First-principles data

In the lab, KOsF6 (R-3) shows a volume of 15.14 Å³/atom (diffraction). DFT-PBEsol predicts that potassium hexafluoroosmate(V) (KOsF6) in R-3 has a volume per atom of 15.0 A^3/atom.

Experimentally, Bi2Se3 (R-3m) has a volume of 28.38 Å³/atom (diffraction). vdW-DF2 predicts that bismuth triselenide (Bi2Se3) in C2/m has a volume per atom of 33.7 A^3/atom.

DFT-r2SCAN gives Ag3Au4Pd in I4/mmm (biaxial ε_∥ = -1.2%, (001) plane) a volume per atom of 17.0 A^3/atom.

DFT (LDA) predicts that In6O in R-3m has a volume per atom of 29.5 A^3/atom.

MACE-MPA-0 (machine-learned potential) predicts that Na2CsSbSe4 in I-42m (-0.8% uniaxial deformation along [100]) has a volume per atom of 35.4 A^3/atom.

HSE12 predicts that GaZr4Si in I422 has a volume per atom of 19.8 A^3/atom.

DFT (LDA) predicts that vanadium(III) iodide (VI3) in C2/m has a volume per atom of 32.2 A^3/atom.

Experiment gives InN (P63mc) a volume of 15.39 Å³/atom (diffraction). PET-MAD-S 1.6+D3(BJ) (machine-learned potential) gives InN in P42/mnm a volume per atom of 16.1 A^3/atom.

DFT-r2SCAN predicts that Al3InSbAs3 in P3m1 has a volume per atom of 25.8 A^3/atom.

DFT-HSE06 gives MnNa2F6 in P-31m (opposite spins on successive (0001) layers) a volume per atom of 12.6 A^3/atom.

DFT-PBEsol predicts that Re3Ta4 in I4/mmm has a volume per atom of 16.2 A^3/atom.

HISS predicts that InTe2 in P-3m1 has a volume per atom of 29.8 A^3/atom.

PET-OMat-S (machine-learned potential) predicts that TaNb3As2N2 in Cm has a volume per atom of 14.3 A^3/atom.

DFT-PBEsol gives SnMn3N in Cmcm a volume per atom of 12.1 A^3/atom.

DFT-PBEsol gives Ti3HfSi2 in Fmm2 a volume per atom of 16.0 A^3/atom.

OFR2 gives Ir6CrTi in P-6m2 a volume per atom of 13.8 A^3/atom.

DFT-r2SCAN predicts that In5FeYb in P4/mmm (remark: not the ground state) has a volume per atom of 23.0 A^3/atom.

HSE06+D3 predicts that Xe in Im-3m (at 1.5 GPa) has a volume per atom of 52.1 A^3/atom.

SevenNet-l3i5 (machine-learned potential) gives Ti4MoWNi2 in P4/mmm a volume per atom of 14.7 A^3/atom.

DFT-PBEsol gives Ir3Ca5S12 in P-62m (+1.6% uniaxial deformation along [1-100]) a volume per atom of 19.6 A^3/atom.

DFT-r2SCAN predicts that Cs3NbO4 in Imm2 (-0.75% biaxial strain in the (001) plane) has a volume per atom of 25.9 A^3/atom.

PET-MAD-S 1.6+D3(BJ) (machine-learned potential) predicts that Al2Mg2Se5 in P-3m1 (at 1 gigapascals) has a volume per atom of 22.4 A^3/atom.

Experiment gives ZnMoO4 (P-1) a volume of 14.27 Å³/atom (diffraction). DFT-PBEsol predicts that ZnMoO4 in I41/a has a volume per atom of 11.0 A^3/atom.

N12 predicts that Mo3CAs in Cmcm has a volume per atom of 13.2 A^3/atom.

MACE-MPA-0 (machine-learned potential) predicts that CaSrGe4O10 in P1 has a volume per atom of 12.2 A^3/atom.

PET-OMat-S (machine-learned potential) predicts that FeNi5As in P4/mmm (at 7.5 GPa) has a volume per atom of 11.6 A^3/atom.

rev-vdW-DF2 gives Sn2NbS5Se in P3m1 a volume per atom of 22.1 A^3/atom.

PET-MAD-S 1.6 (machine-learned potential) predicts that NbRu5CoAl5 in I-4m2 (at 6 GPa) has a volume per atom of 13.1 A^3/atom.

rev-vdW-DF2 gives CNH6F in R3m a volume per atom of 8.3 A^3/atom.

WC gives TcCaF6 in P312 a volume per atom of 14.3 A^3/atom.

DFT-r2SCAN gives SnHgCu2S4 in Aem2 a volume per atom of 21.6 A^3/atom.

DFT-r2SCAN predicts that In2AgPt3 in P4/mmm has a volume per atom of 17.2 A^3/atom.